DFT results

Calculations on W2BiErO9 (space group Pnma) with B3LYP yield a formation energy of -2.51 eV per atom.

Calculations on monoclinic MoO2 (space group P21/c) with SCAN yield a theoretical band gap of 0.00 eV.

Calculations on CoZr2 (space group I4/mcm) with r2SCAN+rVV10 yield a cohesive energy of 5.81 eV per atom.

With DFT-HSE06, we obtain for fluorite CdF2 (space group Fm-3m) a theoretical least direct gap of 5.71 eV. In experiments on CdF2 (Fm-3m), the smallest direct gap is 8.7 eV.

With revPBE, we obtain for chromium(III) sulfate (Cr2(SO4)3) (space group R-3) (remark: in its own antiferromagnetic order) a magnetic moment of 0.00 μB per atom.

With vdW-DF3-opt2, we obtain for Ag (space group Fm-3m) a bulk modulus of 106 GPa. Experimentally, it has a bulk modulus of 105 GPa.

Calculations on B2 NiGa (space group Pm-3m) with rev-vdW-DF2 yield a lattice constant a of 2.902 Å. In experiments on it, a = 2.879 Å (β, CsCl type).

With vdW-DF-cx, we obtain for Nb3CuO8 (space group P21/c) a formation energy of -2.44 eV per atom.

Calculations on CrB-type PtHf with HSE06+D3 yield a volume of 17.9 Å³ per atom. As measured, PtHf (Pm-3m) has a volume of 16.85 Å³/atom (diffraction).

With r2SCAN0, we obtain for indium(III) bromide (InBr3) (space group C2/m) a theoretical band gap of 4.95 eV.

Calculations on Cd4As2Br3 (space group Pa-3) (on the r2SCAN+rVV10 structure) with G₀W₀@HSE06 yield a theoretical band gap of 2.32 eV.

Calculations on chiolite (Al3Na5F14) with r2SCAN+rVV10 yield a lattice constant a of 6.909 Å and a lattice constant c of 10.318 Å. In the lab, it shows a = 7.01, c = 10.41 Å (chiolite).

With BLYP, we obtain for alpha-sodium iridate a volume of 12.1 Å³ per atom.

Calculations on calcite-type VBO3 (space group R-3c) with HSEsol yield a volume of 8.7 Å³ per atom. In experiments on it, the volume is 8.64 Å³/atom (diffraction).

With RPBE, we obtain for SmK3As2S8 (space group C2/c) a volume of 32.3 Å³ per atom. In experiments on it, the volume is 27.49 Å³/atom (220 K, diffraction).

Calculations on RbScSe2O6 (space group P63mc) with HSEsol yield a formation energy of -1.86 eV per atom.

Calculations on dicalcium cuprate (Ca2CuO3) (space group Immm) with r2SCAN+D4 yield a bulk modulus of 127 GPa.

With r2SCAN0, we obtain for γ-germanium nitride (space group Fd-3m) an elastic constant C33 of 453 GPa, an elastic constant C44 of 266 GPa and an elastic constant C66 of 266 GPa.

With RPBE, we obtain for brucite (magnesium hydroxide) (remark: it relaxed far from the starting structure) an elastic constant C33 of 1.9 GPa, an elastic constant C44 of 3.4 GPa and an elastic constant C66 of 40.2 GPa. Measurements on it find a C33 of 46.3 GPa (brucite, trigonal, single crystal, 300 K, Brillouin scattering) and a C44 of 21.7 GPa (brucite, trigonal, single crystal, 300 K, Brillouin scattering).

Calculations on orthorhombic silicon diselenide (space group Ibam) with AM05 (remark: it relaxed far from the starting structure) yield a lattice constant a of 11.293 Å, a lattice constant b of 20.191 Å and a lattice constant c of 5.878 Å. As measured, it has a = 5.998 Å (structure determination, on the paper's own axes).

With PBE0, we obtain for Tl2Ba2CaCu2O8 (space group I4/mmm) (remark: in its own antiferromagnetic order) a magnetic moment of 0.00 μB per atom.

Calculations on PbTaSe2 (space group P-6m2) with r2SCAN+rVV10 yield a volume of 24.1 Å³ per atom. As measured, PbTaSe2 (P-6m2) has a volume of 23.96 Å³/atom (diffraction).

With DFT-HSE06, we obtain for SrNa2GeS4 (space group R3c) a lattice constant a of 23.763 Å and a lattice constant c of 6.964 Å. Experiment gives it a = 23.543, c = 6.946 Å (296 K, diffraction).

Calculations on Cr23C6 (space group Fm-3m) with revTPSS yield a volume of 9.9 Å³ per atom. Experiment gives it a volume of 10.41 Å³/atom (diffraction).

With HSEsol, we obtain for rock-salt PbSe (space group Fm-3m) a formation energy of -0.60 eV per atom. As measured, it has a formation enthalpy of -102.9 kJ/mol (298 K).

With revPBE, we obtain for wurtzite AlN (space group P63mc) (remark: the highest of several in any direction) a LO phonon at Γ of 872 cm⁻¹. In the lab, it shows a zone-centre LO phonon of 912 cm⁻¹ (hexagonal, single crystal, E1, infrared spectroscopy).

With BLYP, we obtain for Mn5Si3O12 (space group Ia-3d) a spin moment of Mn of 4.32 μB.

With DFT-r2SCAN, we obtain for AgLaSb2 (space group P4/nmm) a volume of 26.9 Å³ per atom.

Calculations on tetragonal zinc phosphide with rev-vdW-DF2 yield a formation energy of -0.19 eV per atom. Experiment gives it a formation enthalpy of -39.5 kcal/mol (tetragonal, 298 K, from red phosphorus).

With DFT-r2SCAN, we obtain for bismuth orthosilicate (Bi4Si3O12) (space group I-43d) a cohesive energy of 5.16 eV per atom.

With DFT-r2SCAN, we obtain for WAl4 (space group Cm) a volume of 15.8 Å³ per atom.

Calculations on CoSc2 (space group I4/mcm) with BEEF-vdW yield a volume of 18.7 Å³ per atom. Measurements on it find a volume of 19.04 Å³/atom (diffraction).